* CrMoO6 (space group P4/mmm): PBEsol DOS within ~0.2 eV of EF 0.534 states/eV per atom, largest single-site spin moment (m_max) 0.000 μ_B
* Ge11Si3 (space group Cm): r2SCAN+D3(BJ) (remark: doubtful: it includes the strain energy of another functional's geometry) E_form 0.0 eV per atom
* L11 NiCu (space group R-3m), at 2 GPa: r2SCAN+rVV10 electronic density of states at the Fermi level N(EF) 0.737 states/eV per atom, average vF 4.123 10⁵ m/s
* Hg5Se4Te (space group I-4m2), +1% [001] uniaxial strain: PBEsol elastic strain energy 0.200 meV/atom, axial stress under uniaxial loading (tensile positive) 0.220 GPa
* AlInPSb (space group Pmm2), under biaxial strain of -1% in the (001) plane: revPBE+D3(BJ) computed minimum vertical band gap 0.359 eV
* Ga6In2Se5Te3 (space group P3m1), at 2 GPa: r2SCAN+D3(BJ) volume 26 Å^3/atom
* LiTe2V (space group R-3m): PET-OMat-S (machine-learned potential) E_form -0.5 eV per atom
* Bi2SeTe2, isolated sheet, uniaxially strained in-plane by +2%, normal to a shortest lattice vector, remaining dimensions unchanged: PBE orientationally averaged effective hole mass (harmonic average) 0.526 m0, elastic strain energy 2.153 meV/atom, in-plane uniaxial stress (+ tensile, − compressive) 1.073 N/m
* AuCo2Sn (space group P-6m2), antiferromagnetic order between adjacent (0001) planes: PBEsol largest single-site spin moment (m_max) 0.000 μ_B, energy difference ΔE relative to the calculation started from ferromagnetic (FM) order 113.7 meV per Co atom
* HfSiC2 (space group R3m): PET-OMat-S+D3(BJ) (machine-learned potential) E_form 0.0 eV per atom
* S3Sb4Se3 (space group Pm): PBE+D3(BJ) me* 0.45 m0
* CoIr (space group R-3m): PBEsol volume 12 Å^3/atom
* Ge2O6TiZr (space group Fm-3m): PBE volume 13 Å^3/atom
* Sc2Se4Zn, isolated sheet: PBEsol ionization potential 5.4 eV
* Li2CdZnF6 (space group R3), -1.5% biaxial strain in the (11-20) plane, other dimensions held: PBEsol me* 0.52 m0
* MgO4Zn3 (space group P3m1), -1% [0001] uniaxial strain: GW (G₀W₀@PBE) computed minimum vertical band gap 2.567 eV; vs experiment: MgO4Zn3 (alloy, P63mc): band gap = 3.83 eV (film, optical absorption)
* Ge2Si (space group I-4m2): PBEsol me* 0.26 m0
* CaIn2 (space group P63/mmc): SevenNet-l3i5 (machine-learned potential) E_form -0.5 eV per atom
* In4GaAlN6 (space group P3m1): r²SCAN Debye temperature ΘD from the average sound velocity 447.4 K
* MoReS3Se, sheet: PBE (remark: doubtful) work function Φ 4.6 eV
* Al5GaN6 (space group P31m), -3% uniaxial strain along [0001]: PBEsol static dielectric constant ε0 9
* Ta3Mo2 (space group Fmmm): EAM (force field) Voigt–Reuss–Hill shear modulus 84.77 GPa, E_Hill 225.2 GPa, Poisson's ratio from the Hill-averaged bulk and shear moduli 0.328, polycrystalline longitudinal sound velocity 4.797 km s⁻¹, transverse wave speed cT in a polycrystalline solid 2.426 km s⁻¹, Debye temperature ΘD from the average sound velocity 315.3 K
* InN4ScY2 (space group Pmmm), strained +2.25% in shear between [100] and [010]: r2SCANh computed minimum vertical band gap 1.661 eV
* Ge3N8Si3 (space group R3), under biaxial strain of +2% in the (10-10) plane: PBEsol unit-cell parameter c 5.871 Å, mass per unit volume 4.591 g/cc, average distance from each atom to its closest neighbor 1.777 Å, shortest bond length from N to its first coordination sphere 1.747 Å, maximum distance from N to its first-shell neighbors 1.882 Å, lattice strain perpendicular to the (10-10) planes -1.365 %
* GeMgO6Si2 (space group R3): PBE mass per unit volume 3.152 g/cc, average distance from each atom to its closest neighbor 1.824 Å, a 4.759 Å, unit-cell parameter c 20.07 Å, mean first-shell distance ⟨R⟩ for the Si site 1.790 Å
* Al3InN4 (space group I4/mmm), +1.2% uniaxial strain along [001]: LDA (remark: doubtful) orientationally averaged effective hole mass (harmonic average) 0.457 m0
* AlC2Nb3 (space group P6_3/mmc): PBEsol B0 214 GPa
* CrI2P2W (space group P-6m2): rev-vdW-DF2 volume 20 Å^3/atom
* MgTe2Zn (space group P-4m2): PBE0 computed band-gap energy 3.2 eV
* Al4CuIrRu2 (space group Pmmm): PBE a 3.046 Å, lattice parameter b 4.210 Å, unit-cell parameter c 8.442 Å, mass per unit volume 8.680 g/cc, average distance from each atom to its closest neighbor 2.575 Å, shortest bond length from Cu to its first coordination sphere 2.598 Å
* LaTe6Y (space group Amm2), under biaxial strain of -1% in the (001) plane: PBE+D3(BJ) DOS within ~0.2 eV of EF 0.227 states/eV per atom, elastic strain energy 2.647 meV/atom, mean in-plane stress (negative in compression) -1.578 GPa
* C5Nb2Ta3 (space group R-3m), under biaxial strain of -1% in the (0001) plane: PET-MAD-S 1.6 (machine-learned potential) elastic strain energy 2.485 meV/atom, mean in-plane stress (negative in compression) -3.565 GPa